Ru-Al compound RuAl$_{6}$ [R$\bar{3}$]; PBEsol; ρ 4.188 g/cc; average nearest-neighbor distance ⟨d$_{NN}$⟩ 2.691 Å; unit cell dimension a 7.228 Å; length of lattice vector c 6.914 Å; mean distance d$_{avg}$ of the 12 nearest atoms from the Ru site 2.736 Å
antifluorite sodium monoxide, under uniaxial strain of -2% in the [001] direction; PBEsol; ρ 2.455 g/cc; average nearest-neighbor distance ⟨d$_{NN}$⟩ 2.388 Å; minimum first-shell distance around Na 2.388 Å; distance from Na to its farthest first-shell neighbor 2.388 Å; mean strain normal to the load axis 0.323 %; vs observed: unstrained Na2O (fluorite, Fm-3m): density = 2.39 g/cm³ (X-ray)
cubic boron monoarsenide [F$\bar{4}$3m], +0.75% isotropic strain within the (001) plane; PBEsol; ρ 5.194 g/cc; average nearest-neighbor distance ⟨d$_{NN}$⟩ 2.073 Å; minimum first-shell distance around B 2.073 Å; distance from B to its farthest first-shell neighbor 2.073 Å; strain perpendicular to the (001) plane -0.387 %; vs observed: unstrained BAs (zincblende, F-43m): density = 5.22 g/cm³ (300 K)
AuCu3-type ScIn$_{3}$ [Pm$\bar{3}$m]; PBEsol; ρ 7.319 g/cc; average nearest-neighbor distance ⟨d$_{NN}$⟩ 3.149 Å; unit cell dimension a 4.454 Å; mean distance d$_{avg}$ of the 12 nearest atoms from the In site 3.149 Å; vs observed: a = 4.477 Å (Cu3Au type)
zinc-blende beryllium selenide, -2.25% isotropic strain within the (001) plane; PBEsol; ρ 4.466 g/cc; average nearest-neighbor distance ⟨d$_{NN}$⟩ 2.199 Å; minimum first-shell distance around Se 2.199 Å; distance from Se to its farthest first-shell neighbor 2.199 Å; strain perpendicular to the (001) plane 1.816 %; vs observed: unstrained BeSe (sphalerite, F-43m): density = 4.315 g/cm³
zinc monosulfide [P6$_{3}$/mmc]; PBEsol; ρ 5.061 g/cc; average nearest-neighbor distance ⟨d$_{NN}$⟩ 2.519 Å; unit cell dimension a 3.563 Å; length of lattice vector c 5.816 Å; minimum pair distance r$_{min}$ around Zn sites 2.519 Å; vs observed: ZnS (phase not stated): density = 4.079 g/cm³ (300 K)
fluorite-type AuIn$_{2}$, -3% isotropic strain within the (001) plane; PBEsol; ρ 10.39 g/cc; average nearest-neighbor distance ⟨d$_{NN}$⟩ 2.811 Å; minimum first-shell distance around Au 2.811 Å; distance from Au to its farthest first-shell neighbor 2.811 Å; strain perpendicular to the (001) plane 3.893 %; vs observed: unstrained AuIn2 (Fm-3m): density = 10.3 g/cm³
titanium yttrium nitride Ti$_{2}$YN [P6$_{3}$/mmc]; PBEsol; ρ 5.156 g/cc; average nearest-neighbor distance ⟨d$_{NN}$⟩ 2.328 Å; unit cell dimension a 3.065 Å; length of lattice vector c 15.73 Å; mean distance d$_{avg}$ of the 12 nearest atoms from the Y site 3.203 Å
CuPt-ordered InAlP2 [R3m]; PBEsol; ρ 3.709 g/cc; average nearest-neighbor distance ⟨d$_{NN}$⟩ 2.407 Å; unit cell dimension a 4.009 Å; length of lattice vector c 19.66 Å; mean distance d$_{avg}$ of the 4 nearest atoms from the Al site 2.404 Å
Al$_{3}$NSb$_{2}$ [I$\bar{4}$m2]; PBEsol; ρ 4.500 g/cc; average nearest-neighbor distance ⟨d$_{NN}$⟩ 2.325 Å; unit cell dimension a 3.940 Å; length of lattice vector c 16.09 Å; mean distance d$_{avg}$ of the 4 nearest atoms from the N site 2.070 Å
ordered ZnS$_{0.5}$Se$_{0.5}$ [P3m1]; PBEsol; ρ 4.824 g/cc; average nearest-neighbor distance ⟨d$_{NN}$⟩ 2.352 Å; unit cell dimension a 3.881 Å; length of lattice vector c 6.380 Å; mean distance d$_{avg}$ of the 4 nearest atoms from the Zn site 2.383 Å
palladium [Fm$\bar{3}$m]; PBEsol; ρ 12.15 g/cc; average nearest-neighbor distance ⟨d$_{NN}$⟩ 2.740 Å; unit cell dimension a 3.875 Å; mean distance d$_{avg}$ of the 12 nearest atoms from the Pd site 2.740 Å; vs observed: density = 12.02 g/cm³ (wrought metal), a = 3.89 Å (fcc, 298 K)
BAl$_{2}$P$_{3}$ [I$\bar{4}$m2]; PBEsol; ρ 2.527 g/cc; average nearest-neighbor distance ⟨d$_{NN}$⟩ 2.202 Å; unit cell dimension a 3.596 Å; length of lattice vector c 16.03 Å; mean distance d$_{avg}$ of the 4 nearest atoms from the B site 2.089 Å
hcp yttrium; PBEsol; ρ 4.721 g/cc; average nearest-neighbor distance ⟨d$_{NN}$⟩ 3.482 Å; unit cell dimension a 3.593 Å; length of lattice vector c 5.593 Å; mean distance d$_{avg}$ of the 12 nearest atoms from the Y site 3.538 Å; vs observed: density = 4.46 g/cm³ (298 K, given as specific gravity), a = 3.65, c = 5.73 Å (hcp, 298 K)
Ta2TiC3 [Immm]; PBEsol; ρ 11.60 g/cc; average nearest-neighbor distance ⟨d$_{NN}$⟩ 2.186 Å; unit cell dimension a 3.112 Å; lattice parameter b 4.399 Å; length of lattice vector c 9.329 Å; mean distance d$_{avg}$ of the 6 nearest atoms from the Ta site 2.206 Å
zinc-blende boron monophosphide, -1.2% isotropic strain within the (001) plane; PBEsol; ρ 3.056 g/cc; average nearest-neighbor distance ⟨d$_{NN}$⟩ 1.946 Å; minimum first-shell distance around B 1.946 Å; distance from B to its farthest first-shell neighbor 1.946 Å; strain perpendicular to the (001) plane 0.567 %; vs observed: unstrained BP (sphalerite, F-43m): density = 2.89 g/cm³ (300 K, pycnometry)
zirconium hafnium carbide ZrHf$_{2}$C$_{3}$ [Immm]; PBEsol; ρ 10.82 g/cc; average nearest-neighbor distance ⟨d$_{NN}$⟩ 2.305 Å; unit cell dimension a 3.272 Å; lattice parameter b 4.627 Å; length of lattice vector c 9.817 Å; mean distance d$_{avg}$ of the 6 nearest atoms from the Hf site 2.309 Å
silver monochloride [P6$_{3}$mc]; PBEsol; ρ 4.663 g/cc; average nearest-neighbor distance ⟨d$_{NN}$⟩ 2.545 Å; unit cell dimension a 4.198 Å; length of lattice vector c 6.687 Å; minimum pair distance r$_{min}$ around Ag sites 2.545 Å; vs observed: AgCl (face centered cubic, Fm-3m): density = 5.56 g/cm³
Ni-Pt-Al compound NiPt$_{3}$Al$_{4}$ [Im$\bar{3}$m]; PBEsol; ρ 11.33 g/cc; average nearest-neighbor distance ⟨d$_{NN}$⟩ 2.616 Å; unit cell dimension a 6.041 Å; mean bond length at the Ni site for 8-fold coordination 2.616 Å; mean bond length at the Pt site for 8-fold coordination 2.616 Å
cesium hexachloroselenate(IV) [Fm$\bar{3}$m]; PBEsol; ρ 3.440 g/cc; average nearest-neighbor distance ⟨d$_{NN}$⟩ 2.679 Å; unit cell dimension a 10.25 Å; mean distance d$_{avg}$ of the 6 nearest atoms from the Se site 2.408 Å; vs observed: a = 10.28 Å (K2PtCl6 type (J1_1))
ordered In$_{0.25}$Al$_{0.75}$Sb [P$\bar{4}$3m]; PBEsol; ρ 4.639 g/cc; average nearest-neighbor distance ⟨d$_{NN}$⟩ 2.694 Å; unit cell dimension a 6.252 Å; mean distance d$_{avg}$ of the 4 nearest atoms from the Sb site 2.708 Å
Ta-Sn compound Ta$_{3}$Sn [Pm$\bar{3}$n]; PBEsol; ρ 15.07 g/cc; average nearest-neighbor distance ⟨d$_{NN}$⟩ 2.709 Å; unit cell dimension a 5.263 Å; mean distance d$_{avg}$ of the 12 nearest atoms from the Sn site 2.942 Å; vs observed: a = 5.276 Å (diffraction)
L12 Pd$_{3}$Sn; PBEsol; ρ 11.59 g/cc; average nearest-neighbor distance ⟨d$_{NN}$⟩ 2.810 Å; unit cell dimension a 3.974 Å; mean distance d$_{avg}$ of the 12 nearest atoms from the Sn site 2.810 Å; vs observed: a = 3.968 Å (297 K, X-ray diffraction)
La-Pd-Pb compound LaPd$_{2}$Pb [P4/mmm]; PBEsol; ρ 10.81 g/cc; average nearest-neighbor distance ⟨d$_{NN}$⟩ 3.036 Å; unit cell dimension a 4.839 Å; length of lattice vector c 3.667 Å; mean bond length at the Pb site for 12-fold coordination 3.164 Å; mean bond length at the Pd site for 12-fold coordination 3.164 Å